Calculated properties

Formula & Symmetry & Case & Functional & Calculated E_g [eV] & experiment \\
\hline
SnCd2GeO6 & No. 146 & - & HSE06@PBE & 2.45 & - \\
monoclinic Ga2O3 & - & - & HSE06 & 4.44 & band gap = 4.7 eV (approximate value) \\
Hg2K & - & (110)-oriented film, approx. thickness 9 Å, Zn instead of the outermost Hg & r2SCAN & 0.00 & - \\
(001) Ru2GeSi surface & No. 4 & film 9.5 angstroms in thickness & PBEsol & 0.00 & bulk RuSi0.5Ge0.5 (alloy, P213): band gap = 0.2 eV (electrical transport) \\
(100) ZnCd2Se3 surface & No. 119 & film 6.4 angstroms in thickness & HSE06@PBE & 2.29 & bulk ZnCd2Se3 (alloy, P63mc): band gap = 1.99 eV (295 K, photoluminescence) \\
Ta2VCN2 & Amm2 & (010) surface, 13.4 Å film & LDA & 0.00 & - \\
ScTaO4 & I-4m2 & (100) surface, 3.9 Å film & PBEsol & 4.13 & - \\
(11-20) NaHFCl surface & No. 160 & film 6.1 angstroms in thickness & PBE0@PBE & 6.88 & - \\
GaAlNP & Cm & (010) surface, 3.5 Å film & WC & 2.94 & - \\
S & P3121 & - & LDA & 1.60 & S (native sulfur, Fddd): band gap = 2.6 eV (approximate) \\
AlBN2 & No. 156 & - & HSE06@PBE & 5.54 & - \\
(100) TaAlO4 surface & No. 12 & film 11.6 angstroms in thickness & PBEsol & 3.91 & - \\
GaIn3P4 & No. 215 & - & PBE+D3 & 0.76 & In0.75Ga0.25P (P63mc): band gap = 1.6 eV (nanostructure, 10 K, photoluminescence assigned to band-to-band emission) \\
(001) HfPbO3 surface & No. 62 & film 8.7 angstroms in thickness & LDA & 1.89 & bulk HfPbO3 (perovskite, Pbam): band gap = 3.4 eV (optical measurement) \\
(11-20) ZnCdSSe surface & No. 160 & film 6.0 angstroms in thickness & PBEsol & 1.83 & Cd0.5Zn0.5S0.5Se0.5 (wurtzite, P63mc): band gap = 2.45 eV (film, 300 K, optical transmission) \\
MgO & Fm-3m & (110) surface, 22.3 Å film & HSE06 & 3.55 & bulk MgO (rock salt, Fm-3m): band gap = 7.7 eV \\
NbPt2 & Immm & (110) surface, 9.1 Å film & LDA & 0.00 & - \\
VScGe2Si2 & No. 38 & - & PBEsol & 0.00 & - \\
(11-20) Cd2SSe surface & No. 156 & film 4.3 angstroms in thickness & HSE06 & 3.17 & - \\
hcp Cd & - & - & r2SCAN+rVV10 & 0.00 & band gap = 0 eV (a metal, no gap) \\
WMoS3Se & Cm & - & GLLB-SC & 1.31 & - \\
(100) GaIn2N3 surface & No. 36 & film 5.2 angstroms in thickness & PBE & 0.22 & - \\
Sb2Cl3I3 & No. 157 & - & revPBE+D3(BJ) & 2.24 & - \\
Zr3GeO8 & No. 10 & - & WC & 2.30 & - \\
(100) WAs2 surface & No. 12 & film 8.0 angstroms in thickness & PBE & 0.00 & - \\
(100) HgCd4S5 surface & No. 119 & film 8.4 angstroms in thickness & LAK & 1.82 & - \\
(11-20) GaScMgO4 surface & No. 160 & film 6.6 angstroms in thickness & RPBE & 3.45 & - \\
GaAlNaKTe4 & No. 23 & - & rev-vdW-DF2 & 0.76 & - \\
Al3As2Sb & Imm2 & (100) surface, 4.1 Å film & HSE06@PBE & 2.46 & - \\
2H-VTe2 & No. 194 & - & LDA & 0.00 & - \\
Li2AgNaSe2 & No. 115 & - & HSE06 & 2.21 & - \\
ZnCdSe2 & No. 156 & - & PBEsol+D3(BJ) & 0.60 & ZnCdSe2 (alloy, F-43m): band gap = 2.1 eV (experimental value quoted from Adachi's 2009 compilation) \\